Calculations on NbMoTe4 (space group P-6m2) with LDA yield a ΔHf of -0.39 eV per atom.

Calculations on NiAl (nickel monoaluminide) (space group Pmmn) with WC yield a DOS within ~0.2 eV of EF of 0.496 states/eV per atom and a ⟨vF⟩ of 5.004 10⁵ m/s.

With LDA, we obtain for hcp elemental manganese a volume of 10.1 Å³ per atom. Experiment gives Mn (I-43m) a volume of 12.21 Å³/atom (298 K, diffraction).

With HSE06, we obtain for YIn2S3 (space group P-3m1) (at the lattice parameters of YSc2S3) (remark: without LO-TO splitting) a highest Γ-point phonon frequency of 294 cm^-1.

Calculations on W3Zn (space group Pm-3n) with r2SCAN yield an electron-phonon resistivity at 300 K of 55.9 uOhm cm.

With PET-MAD-S 1.6 (machine-learned potential), we obtain for ordered InTe0.25S0.75 (space group Pm) a ΔHf of -0.61 eV per atom.

With mBEEF, we obtain for LuSc3O6 (space group R3) a volume of 12.4 Å³ per atom.

With r2SCAN+D3(BJ), we obtain for CaICl (calcium chloride iodide) (space group C2/m) a maximum phonon frequency at Γ (simulation cell) of 262.8 cm^-1 and a mixing enthalpy with respect to R-3m CaI2 and R-3m CaCl2 of 8.338 meV per atom.

With N12, we obtain for PbTe2 (space group I4/mcm) a volume of 32.5 Å³ per atom.

With DD-RSH-CAM, we obtain for TlInSeCl6 (space group I-4) a computed Eg^dir of 3.807 eV.

Calculations on half-Heusler HfCoBi with B3PW91 yield a computed electronic band gap of 1.69 eV.

With PBEsol, we obtain for chalcopyrite copper thiogallate (remark: without LO-TO splitting) a highest Γ-point phonon frequency of 356 cm^-1. Experiment gives it a highest zone-centre phonon of 372 cm⁻¹ (chalcopyrite, Raman spectroscopy).